Rh2O3(II)-type Ga2O3, +0.5% equibiaxial strain in (010); HSE06 hybrid DFT; calculated smallest direct gap 4.441 eV; strain-induced change in total energy 0.621 meV per atom; mean in-plane stress σ∥ (positive = tensile) 2.113 GPa [experiment: unstrained Ga2O3 (β, monoclinic, C2/m): smallest direct gap = 4.76 eV]
Rb3MoO3F3 (No. 146); HSE06 hybrid DFT; calculated smallest direct gap 5.685 eV
FeB (Cmcm); BEEF-vdW; calculated energy band gap 0.00 eV [experiment: FeB (Pnma): band gap = 0 eV (a metal, no gap)]
Zr3N2O3 (No. 63); r2SCAN meta-GGA; mass per unit volume 5.064 g/cm3; mean nearest-neighbour distance 2.105 Å; cell length a 4.048 Å; cell parameter along the b axis 10.64 Å; lattice constant c 10.65 Å; ⟨dNN⟩ (Zr site, 6-fold coordination) 2.156 Å
BeZnGe2P2As2 (No. 1); PET-OMAD-S+D3(BJ) (machine-learned potential); enthalpy of formation -0.15 eV atom⁻¹
LaYBi2 (No. 166), -1% equibiaxial strain in (10-10); HSE06 hybrid DFT; average volume per atom 33.5 Å³ per atom
TiNbMoSi5 (P4/mmm); r2SCAN meta-GGA; calculated energy band gap 0.00 eV
SrCa4CdS6 (C2/m); TASK; hole effective mass (harmonic mean over directions) 0.734 m₀
AlBAs2 (No. 115), under biaxial strain of +1% in the (001) plane, other dimensions fixed; RS-DDH; calculated smallest direct gap 1.278 eV
As2O3 (No. 159), under 10 GPa pressure; r2SCAN meta-GGA; average volume per atom 11.9 Å³ per atom [experiment: As2O3 (P21/c) at ambient pressure: volume = 15.30 Å³/atom (diffraction)]
Al4AsSb3 (P3m1); DFT-LDA; calculated energy band gap 0.19 eV
Pb3SiO8 (Cmmm); HSE06 hybrid DFT; calculated energy band gap 0.35 eV
Li2RaGeSe4 (I-42m); r2SCAN+SOC; calculated smallest direct gap 1.862 eV
KLi2F3 (Immm), -0.8% biaxial strain in the (010) plane; GW (G0W0@HSE06); calculated smallest direct gap 11.88 eV
MgHg2ZnTe4 (No. 25); HSE06 hybrid DFT; average volume per atom 33.3 Å³ per atom
Ca2Sn3Zn (No. 1); HSE06 hybrid DFT; average volume per atom 26.5 Å³ per atom
C54-TiSi2, -2.4% equibiaxial strain in (001); MACE-MPA-0 (machine-learned potential) (remark: without LO-TO splitting); top zone-centre optical mode 412 cm^-1
NbAuAl2 (No. 123), -1% equibiaxial strain in (100); PET-OMat-S (machine-learned potential); average volume per atom 16.2 Å³ per atom
BaPtAu4 (Cmmm), at 1 GPa; HISS; calculated energy band gap 0.00 eV
Ga3PAs2 (No. 44); PET-MAD-S 1.6 (machine-learned potential); average volume per atom 21.9 Å³ per atom
ZrS2 (P63mc); RS-DDH; calculated smallest direct gap 2.412 eV
Sr4SnP (No. 123); DFT (PBEsol); enthalpy of formation -0.72 eV atom⁻¹
Ga2SbS (No. 12); HSE06 hybrid DFT; density of electronic states g(E) within roughly 0.4 eV on either side of the Fermi level 0.318 states/eV per atom
BaSrTa2O6 (No. 123); MACE-MPA-0 (machine-learned potential); Hill-averaged shear modulus GH 71.32 GPa; VRH-averaged elastic modulus E 187.9 GPa; elastic constant C11 321.2 GPa; elastic constant C12 97.06 GPa; elastic constant C13 95.61 GPa; elastic constant C33 320.3 GPa
Zr3MoN4 (Pmm2); PET-OMat-S (machine-learned potential); enthalpy of formation -1.37 eV atom⁻¹
KInO2 (No. 164); MGGAC; CBM effective mass 0.34 m₀
CaTlO6Cl (P312); MACE-MPA-0 (machine-learned potential); average volume per atom 13.4 Å³ per atom
AgNiTe2 (R-3m); SevenNet-l3i5 (machine-learned potential); frequency of the lowest Γ-point optical mode (negative values denote imaginary frequencies) 51.41 cm^-1
Ru4Zn2SnGe (P4/mmm); r2SCAN meta-GGA; 300 K lattice-scattering resistivity in the basal plane 15.83 uOhm cm; ρc (phonon-limited, 300 K) 18.14 uOhm cm; e-ph coupling constant 0.452; 300 K electron mean free path 4.587 nm
InGa2B2P5 (R3m), at 1.5 GPa; DFT (PBEsol) (remark: without LO-TO splitting); top zone-centre optical mode 726 cm^-1
BaSrPdO2Se (No. 139); DFT (PBEsol); enthalpy of formation -1.76 eV atom⁻¹
Be2Cd2STe3 (No. 115); DFT (PBEsol); hole effective mass (harmonic mean over directions) 0.241 m₀; Hill-averaged shear modulus GH 20.99 GPa; VRH-averaged elastic modulus E 55.83 GPa; elastic constant C11 86.46 GPa; elastic constant C12 29.82 GPa